TaTi3Si8 (Pmm2) | SCAN (remark: doubtful: it includes the strain energy of another functional's geometry) | formation energy from the elements -0.45 eV/atom
MoFe₂B₄ (Immm), ε_[010] = -1%, uniaxial | r2SCAN | density of electronic states g(E) within roughly 0.2 eV on either side of the Fermi level 0.399 states/eV per atom | spin polarization ratio near the Fermi energy -44.20 % | max. atomic spin moment m_s 1.191 Bohr magnetons
FeCoPdNi (Pmmm), uniaxial ε_[010] = +3%, ε_⊥ = 0 | SevenNet-l3i5 (machine-learned potential) | ΔE vs. the undeformed cell 6.294 meV per atom | σ_uniaxial (tensile > 0) 5.279 GPa
wurtzite Si₀.₅Ge₀.₅, ε_[11̄00] = +1%, uniaxial | r2SCAN (remark: without LO-TO splitting) | highest Γ-point phonon frequency 411 cm^-1; vs expt.: Si0.5Ge0.5 (diamond-type random alloy, Fd-3m): highest zone-centre phonon 490 cm⁻¹ (film, 300 K, Raman scattering)
cuprite cuprous oxide, +2.4% equibiaxial strain in (111) | PBE (remark: doubtful) | mean in-plane stress σ_∥ (positive = tensile) 1.370 GPa
eta-Mo₄Co₂C | PBE | calculated band gap on the k-point mesh, which may exceed the true gap (0 if below 0.1 eV) 0.00 eV
La3TiAl2O9 (P4/mmm) | PBE | calculated electronic band gap 0.00 eV
La2YLuO6 (P3m1), +1% uniaxial strain along [11-20] | CHGNet 0.3.0 (machine-learned potential) | volume 14.9 Å^3/atom
FeTaSe₂Te₂ (P6̄m2) | HSE03 | magnetic moment 0.21 μ_B/atom
As₃Sb (Pm), external pressure of 2 GPa | PBEsol | volume 22.4 Å^3/atom
NbNiSi (F4̄3m) | optB88-vdW | lowest zone-center optical phonon frequency (negative if imaginary) 248.1 cm^-1
ZrSi₃O₈ (P4̄m2), external pressure of 12 GPa | PBE | calculated electronic band gap 3.52 eV
TiPtTe₄ (P2/m) | vdW-DF-C09 (remark: doubtful: it includes the strain energy of another functional's geometry) | formation energy from the elements -0.39 eV/atom
HfSnO4 (Cmmm), +1% uniaxial strain along [100] | GW (G₀W₀@PBE) | calculated direct gap E_g,dir 3.605 eV
HfZrO4 (P-4m2), +1.5% biaxial strain in the (001) plane | GW (G₀W₀@PBE) | calculated direct gap E_g,dir 5.690 eV
ordered CdS₀.₅Se₀.₅ (R3̄m), at the lattice parameters of Hg₂SSe | PBEsol | calculated electronic band gap 0.00 eV
MoAsBr (R3m), external pressure of 2 GPa | PBE+D3(BJ) | volume change -3.268 %
strontium disilicide (P4₁32) | PET-OMat-S (machine-learned potential) | Voigt–Reuss–Hill shear modulus 29.92 GPa | Hill-averaged Young's modulus 76.70 GPa | ΔE relative to P4332 0.01 meV per atom | Poisson's ratio (Hill) 0.282 | polycrystalline longitudinal sound velocity 5.394 km s⁻¹ | polycrystalline transverse sound velocity 2.974 km s⁻¹
bulk Janus 3R-MoSSe | optB88-vdW | formation energy from the elements -0.88 eV/atom
GeGa₂Te₄ (R3̄m), external pressure of 4.5 GPa | LDA | volume 23.7 Å^3/atom
Nb₂IrCo (P4/mmm) | PBE | volume 15.1 Å^3/atom
berthierite (FeSb₂S₄), external pressure of 4 GPa | LDA | volume 17.8 Å^3/atom; vs expt.: FeSb2S4 (Pnma) at ambient pressure: volume 21.65 Å³/atom (diffraction)
monoclinic yttrium niobate, ε_[100] = -1.6%, uniaxial | PBEsol | calculated direct gap E_g,dir 3.698 eV; vs expt.: YNbO4 (C2/c): optical gap 4.4 eV (at an unstated temperature, from Tauc plots of transmittance, on a single crystal)
zinc-blende ZnSe (F-43m), +2% biaxial strain in the (001) plane, other dimensions held | RPBE+D3 | ΔE vs. the undeformed cell 6.129 meV per atom | mean in-plane stress σ_∥ (positive = tensile) 2.346 GPa
Nb₄TiCN₄ (R3m), at the lattice parameters of Nb₄CrCN₄ | PBEsol | density of electronic states g(E) within roughly 0.2 eV on either side of the Fermi level 0.457 states/eV per atom
titanium dioxide (P4₂/nmc), at the lattice parameters of HfO₂ | rSCAN | calculated electronic band gap 2.06 eV; vs expt.: TiO2 (TiO2(B)): band gap 3.0 eV (n-type)
germanium diselenide (I4̄2d) | PBEsol (remark: without LO-TO splitting) | highest Γ-point phonon frequency 283 cm^-1
AlB₃P₄ (Amm2) | optB86b-vdW | hole effective mass m_h* harmonically averaged over directions 0.499 mₑ
ferroelectric LiTaO3 (R3c), +0.8% uniaxial strain along [0001] | PBEsol | a 5.128 angstrom | c 13.88 angstrom | ρ_calc 7.435 g/cm^3 | average nearest-neighbor distance 1.940 angstrom | shortest Li–neighbor distance in the first coordination shell 2.040 angstrom | distance from Li to its farthest first-shell neighbor 2.278 angstrom; vs expt.: unstrained LiTaO3 (R3c): a = 5.154, c = 13.783 Å (single crystal), density 7450 kg/m³ (single crystal, trigonal 3m)
AgLiCl2 (R-3m), -0.5% uniaxial strain along [0001] | PBE+D3 | volume 19.2 Å^3/atom
BiInSe₃, freestanding sheet, uniaxial strain ε_yy = +1.2%, y in-plane and ⊥ shortest lattice vector | HSE06@PBE | calculated electronic band gap 1.15 eV
Na2Si2O5 (P4/mmm), +1% biaxial strain in the (100) plane, other dimensions held | PBE | ΔE vs. the undeformed cell 1.173 meV per atom | mean in-plane stress σ_∥ (positive = tensile) 2.233 GPa